[r2SCAN+rVV10] CaAs2P [P-1]: phonon MFP at 50% of cumulative κL at 300 K from the Boltzmann transport equation with r2SCAN = 19.2 nm, r2SCAN BTE 4ph share of heat-carrying phonon scattering at T = 300 K = 7.5 %
[r2SCAN+rVV10] Y2Ga [Pnma], (112) surface (remark: perhaps lowered by a distortion): surface energy σ = 1.30 J m-2
[PBEsol] intermetallic Ca5CuPb3 [P63/mcm]: net magnetic moment μ = 0.00 μ_B/atom
[r2SCAN+D4] orthorhombic SiAs2 [Pbam]: average volume per atom = 23.4 A^3/atom; vs measured: SiAs2 (Pa-3): volume = 18.21 Å³/atom (diffraction)
[r2SCAN with the gap of HSE06, with independent particles] CuCrSnS4 [Imma]: 248 nm k value of the film = 1.41, film RI at 248 nm = 2.68
[Ziman's formula (on r2SCAN's electron-phonon coupling, with PBEsol's spin-orbit correction)] scandium tin nitride (Sc4SnN3) [P63/mmc]: temperature coefficient of the phonon-limited resistivity at 300 K = 0.429 % per K
[linear response in r2SCAN] hafnium technetium boride (HfTcB2) [Pnma]: λ = 0.44
[r2SCAN] Zr4NiGe [I422]: average volume per atom = 19.3 A^3/atom
[r2SCAN] Ag2HgSiSe3S [Pmn21], (120) surface (remark: perhaps lowered by a distortion): surface energy σ = 0.17 J m-2
[isotropic Eliashberg theory in r2SCAN] intermetallic ZrPt6Ga [P4/mmm]: r2SCAN superconducting transition temperature from isotropic Eliashberg theory = 0.0 K
[r2SCAN] Mg8Ru [I4/mmm]: compression modulus = 48 GPa
[r2SCAN] monoclinic Y2O3 [C2/m]: average volume per atom = 13.8 A^3/atom; vs measured: Y2O3 (Ia-3): volume = 14.89 Å³/atom (diffraction)